First-principles data

## As2STe2 (R3m)
DFT-LDA results
V/N: 23.8 Å³/atom

## 2H-copper(I) aluminate (P63/mmc), -2.4% biaxial strain in the (0001) plane
DFT (PBE) results
cell parameter a: 2.813 Å
unit-cell edge length c: 11.48 Å
theoretical density: 5.173 g/cm³
average nearest-neighbor distance: 1.887 Å
shortest Al nearest-neighbour distance: 1.900 Å
distance from Al to its farthest first-shell neighbor: 1.900 Å
measured: unstrained CuAlO2 (P63/mmc): a = 2.863, c = 11.314 Å; unstrained CuAlO2 (rhombohedral, R-3m): density 5.104 g/cm³ (X-ray)

## CuBi (P63/mmc), +1.2% uniaxial strain along [1-100]
DFT (PBE) results
mean density of states in a window of roughly ±0.2 eV centred on EF: 0.420 states/eV per atom
average vF: 8.518 10⁵ m/s
elastic strain energy: 0.522 meV per atom
uniaxial stress σ (positive in tension): 0.685 GPa

## TiHfO4 (F-43m)
DFT-LDA results
V/N: 26.3 Å³/atom